First-principles data

r²SCAN+rVV10 gives InGeTe3 (R-3) (temperature: 300) a largest principal value of the r2SCAN BTE lattice thermal conductivity tensor at 300 K of 2.31 W/m·K, a mean κ_lat at 300 K with no phonon–isotope scattering (r2SCAN phonon BTE) of 1.79 W/m·K, a 4-phonon to total scattering rate ratio for heat-carrying modes (phonon BTE, r2SCAN, 300 K) of 6.4 %, a Λ50 at 300 K (phonon BTE, r2SCAN) of 37.0 nm, an aa component of the lattice thermal conductivity tensor at 300 K (BTE with r2SCAN force constants) of 2.31 W/m·K and a κph(300 K) parallel to b from the Peierls–Boltzmann equation at the r²SCAN level of 2.31 W/m·K. In experiments on InGeTe3 (R-3), the thermal conductivity is 0.78 W/(m K) (polycrystal, 295 K, laser flash with Dulong-Petit heat capacity).
r²SCAN predicts that Ba2SiSe4 (P21/m) has a largest principal value of the r2SCAN BTE lattice thermal conductivity tensor at 300 K of 0.65 W/m·K.
r²SCAN+rVV10 predicts that pyrite-type CdSe2 (Pa-3) has a largest principal value of the r2SCAN BTE lattice thermal conductivity tensor at 300 K of 1.70 W/m·K.
r²SCAN gives Ba3Mo2O9 (R-3c) a largest principal value of the r2SCAN BTE lattice thermal conductivity tensor at 300 K of 1.38 W/m·K.
r²SCAN gives chalcopyrite magnesium silicon phosphide a largest principal value of the r2SCAN BTE lattice thermal conductivity tensor at 300 K of 26.64 W/m·K.
r²SCAN+rVV10 gives In2AlN3 (Cmc21) a largest principal value of the r2SCAN BTE lattice thermal conductivity tensor at 300 K of 53.54 W/m·K.
r²SCAN predicts that γ-yttrium pyrosilicate has a largest principal value of the r2SCAN BTE lattice thermal conductivity tensor at 300 K of 6.57 W/m·K.
r²SCAN predicts that Rb2Zn5As4 (Cmcm) has a largest principal value of the r2SCAN BTE lattice thermal conductivity tensor at 300 K of 1.64 W/m·K and a r2SCAN gain in phonon thermal conductivity at 300 K with all elements monoisotopic of 0.3 %.
r²SCAN predicts that spinel tin nitride (Fd-3m) has a largest principal value of the r2SCAN BTE lattice thermal conductivity tensor at 300 K of 43.28 W/m·K.
r²SCAN gives CuAl2AsSe2 (I-4m2) (temperature: 300, grain: 1) a largest principal value of the r2SCAN BTE lattice thermal conductivity tensor at 300 K of 10.00 W/m·K, a mean κ_lat at 300 K with no phonon–isotope scattering (r2SCAN phonon BTE) of 8.31 W/m·K, a 4-phonon to total scattering rate ratio for heat-carrying modes (phonon BTE, r2SCAN, 300 K) of 16.6 %, a Λ50 at 300 K (phonon BTE, r2SCAN) of 88.6 nm, an aa component of the lattice thermal conductivity tensor at 300 K (BTE with r2SCAN force constants) of 10.00 W/m·K and a κph(300 K) parallel to b from the Peierls–Boltzmann equation at the r²SCAN level of 10.00 W/m·K.
r²SCAN predicts that CuSi2P3 (Cc) has a largest principal value of the r2SCAN BTE lattice thermal conductivity tensor at 300 K of 26.50 W/m·K.
r²SCAN predicts that Gd2S3-type Sc2O3 (Pnma) has a largest principal value of the r2SCAN BTE lattice thermal conductivity tensor at 300 K of 6.40 W/m·K.
r²SCAN gives NbBO4 (I41/amd) a largest principal value of the r2SCAN BTE lattice thermal conductivity tensor at 300 K of 46.20 W/m·K.
r²SCAN gives zinc antimonate (P4_2/mnm) a largest principal value of the r2SCAN BTE lattice thermal conductivity tensor at 300 K of 19.87 W/m·K.
r²SCAN gives 2H delafossite AuAlO2 a largest principal value of the r2SCAN BTE lattice thermal conductivity tensor at 300 K of 39.84 W/m·K and a r2SCAN gain in phonon thermal conductivity at 300 K with all elements monoisotopic of 0.1 %.
r²SCAN gives BeHgGe2As4 (I-4) a largest principal value of the r2SCAN BTE lattice thermal conductivity tensor at 300 K of 6.92 W/m·K.
r²SCAN gives KSmO2 (R-3m) a largest principal value of the r2SCAN BTE lattice thermal conductivity tensor at 300 K of 9.30 W/m·K.
r²SCAN gives Y2TeS2 (Immm) a largest principal value of the r2SCAN BTE lattice thermal conductivity tensor at 300 K of 6.08 W/m·K.
r²SCAN+rVV10 predicts that GeTe2 (P21/c) (temperature: 300) has a largest principal value of the r2SCAN BTE lattice thermal conductivity tensor at 300 K of 0.88 W/m·K, a mean κ_lat at 300 K with no phonon–isotope scattering (r2SCAN phonon BTE) of 0.56 W/m·K, a 4-phonon to total scattering rate ratio for heat-carrying modes (phonon BTE, r2SCAN, 300 K) of 18.6 %, a Λ50 at 300 K (phonon BTE, r2SCAN) of 4.8 nm, an aa component of the lattice thermal conductivity tensor at 300 K (BTE with r2SCAN force constants) of 0.35 W/m·K and a κph(300 K) parallel to b from the Peierls–Boltzmann equation at the r²SCAN level of 0.46 W/m·K.
r²SCAN predicts that Mg3MoN4 (Pmn21) has a largest principal value of the r2SCAN BTE lattice thermal conductivity tensor at 300 K of 43.06 W/m·K.
r²SCAN gives orthorhombic yttrium fluoride (Pnma) a largest principal value of the r2SCAN BTE lattice thermal conductivity tensor at 300 K of 4.99 W/m·K.
r²SCAN predicts that SmAlO3 (Pnma) has a largest principal value of the r2SCAN BTE lattice thermal conductivity tensor at 300 K of 9.84 W/m·K.
r²SCAN+rVV10 gives chalcopyrite silver thiogallate (I-42d) a largest principal value of the r2SCAN BTE lattice thermal conductivity tensor at 300 K of 0.97 W/m·K.
r²SCAN gives CaFe2O4-type magnesium aluminate a largest principal value of the r2SCAN BTE lattice thermal conductivity tensor at 300 K of 16.35 W/m·K and a r2SCAN gain in phonon thermal conductivity at 300 K with all elements monoisotopic of 0.92 %.